compound; symmetry; case; theory; theoretical band gap [eV]; measured
tetragonal Al5CuW4; P4/mmm, tetragonal; -; TPSS; 0.00; -
monoclinic La6As2Se3S; C2, monoclinic; -; r2SCAN; 0.00; -
tetragonal PtMg2SrGe; I4mm, tetragonal; -; LDA (VWN); 0.00; -
rhombohedral gadolinium orthogallate; R-3c, rhombohedral; -; HSE06; 5.78; -
BaMgSbF; P4/nmm; -; HSE06; 1.76; -
orthorhombic Al3CuCe; Fmm2, orthorhombic; -; MS-PBEl; 0.00; Al3CuCe (tetragonal BaNiSn3 type, I4mm): band gap = 0 eV (metallic, no gap)
1T-zirconium ditelluride; P-3m1, trigonal; +1.5% uniaxial strain parallel to [1-100]; rVV10; 0.00; -
orthorhombic GaZn2AuSr; Imm2, orthorhombic; constrained to the SrCuZn2Ga lattice; HSE12+SOC; 0.00; -
ferroelectric orthorhombic hafnium oxide; -; -; HSE06; 6.01; HfO2 (amorphous): band gap = 5.7 eV (electron energy loss spectroscopy)
orthorhombic Pb2GeSeTe2; Imm2, orthorhombic; -; HSE06; 0.95; -
orthorhombic OsAs4; C222_1, orthorhombic; -; HSE06; 1.05; -
cubic TaAlCa2O6; Fm-3m, cubic; -; HSE06; 5.24; -